Calculated properties

Crystal, Space group, experiment, Theory, Remark, Result
tetragonal Gd₄Te₇, P4̄2m, -, r²SCAN, the magnetic order is undecided, largest atomic moment 7.06 μB; magnetisation 0.00 T; size of the spin polarisation at Fermi level 0.00 %; lead of parallel spins over the best other order -2 meV per magnetic atom
cubic Co₂₁Sn₂B₆, Fm3̄m, "saturation moment per atom = 0.514 μB (tau (Cr23C6 type), per Co atom, extrapolated to 0 K and infinite field)", r²SCAN, -, largest atomic moment 2.13 μB; magnetisation 1.08 T; size of the spin polarisation at Fermi level 51 %; lead of parallel spins over the best other order 25 meV per magnetic atom
Gd3Ni6Si2, Im-3m, -, r²SCAN, -, largest atomic moment 7.07 μB; magnetisation 0.00 T; size of the spin polarisation at Fermi level 0.00 %; lead of parallel spins over the best other order -13 meV per magnetic atom
orthorhombic Sc₅In₂Bi₂, Cmce, -, r²SCAN+rVV10, the magnetic order is undecided, largest atomic moment 0.15 μB; magnetisation 0.04 T; size of the spin polarisation at Fermi level 27 %; lead of parallel spins over the best other order 1 meV per magnetic atom
tetragonal GdAgBi₂, P4/nmm, -, r²SCAN+rVV10, -, largest atomic moment 7.11 μB; magnetisation 0.00 T; size of the spin polarisation at Fermi level 0.00 %; lead of parallel spins over the best other order -10 meV per magnetic atom
orthorhombic Nd₂CoC, Immm, -, r²SCAN, 4f moments left out, largest atomic moment 1.09 μB; magnetisation 0.00 T; size of the spin polarisation at Fermi level 0.00 %; lead of parallel spins over the best other order -47 meV per magnetic atom
Y2V2O7, Fd-3m, -, r²SCAN+U, -, largest atomic moment 0.85 μB; magnetisation 0.19 T; lead of parallel spins over the best other order 6 meV per magnetic atom
tetragonal MnTa₂O₆, P4₂/mnm, -, r²SCAN+U, -, largest atomic moment 4.20 μB; magnetisation 0.00 T; lead of parallel spins over the best other order -5 meV per magnetic atom
trigonal Al₄V₂O₉, P3̄c1, -, r²SCAN+rVV10, -, largest atomic moment 1.51 μB; magnetisation 0.17 T; lead of parallel spins over the best other order -3 meV per magnetic atom
tetragonal K₂NiO₂, I4/mmm, -, r²SCAN+U, -, largest atomic moment 1.36 μB; magnetisation 0.00 T; lead of parallel spins over the best other order -6 meV per magnetic atom
O′3-type Na₃Co₂SbO₆, -, "ordered moment = 1.79 μB (for Co, 1.5 K, neutron powder diffraction)", HSE, the magnetic order is undecided, largest atomic moment 2.64 μB; magnetisation 0.00 T
tetragonal Mn₆Ga₂C, P4/mmm, -, r²SCAN, -, largest atomic moment 3.84 μB; magnetisation 0.49 T; size of the spin polarisation at Fermi level 17 %; lead of parallel spins over the best other order -78 meV per magnetic atom